DFT results

ordered Fe3Sn0.5Si0.5 (P4/mmm) / r2SCAN meta-GGA / cell volume per atom 12.6 Å³ per atom
IrBa4O6 (R-3c) / r2SCAN meta-GGA / cell volume per atom 17.4 Å³ per atom
GaCoNi2 (I4/mmm) / r2SCAN meta-GGA / cell volume per atom 11.2 Å³ per atom
VMn8Si2B9 (Cmcm) / r2SCAN meta-GGA / cell volume per atom 8.7 Å³ per atom
In2Mg2N3 (P-3m1) / r2SCAN meta-GGA / cell volume per atom 13.7 Å³ per atom
calcite-type aluminium orthoborate (R-3c) / r2SCAN+rVV10 / cell volume per atom 7.8 Å³ per atom [measured: volume 7.91 Å³/atom (diffraction)]
Sn2AlCuAs4 (I-42m) / r2SCAN meta-GGA / cell volume per atom 24.8 Å³ per atom
Se9S2 (C2) / HSE06 hybrid DFT / cell volume per atom 34.4 Å³ per atom
W2SrO6 (C2/m) / r2SCAN+U / cell volume per atom 14.4 Å³ per atom
HfTi2C2Bi2 (R-3m) / r2SCAN meta-GGA / cell volume per atom 18.2 Å³ per atom
Sr3ONF (Imm2) / r2SCAN meta-GGA / cell volume per atom 18.2 Å³ per atom
Ba3Ca2Si2N6 (C2/c) / r2SCAN meta-GGA / cell volume per atom 17.2 Å³ per atom
Zn24Ir8B (P-1) / r2SCAN meta-GGA / cell volume per atom 13.6 Å³ per atom
ordered Hf2.5Zr0.5S4 (Cm) / r2SCAN meta-GGA / cell volume per atom 19.4 Å³ per atom
Ca2Pd6Si (R-3m) / r2SCAN meta-GGA / cell volume per atom 17.5 Å³ per atom
TaTlF8 (P-1) / r2SCAN+rVV10 / cell volume per atom 14.1 Å³ per atom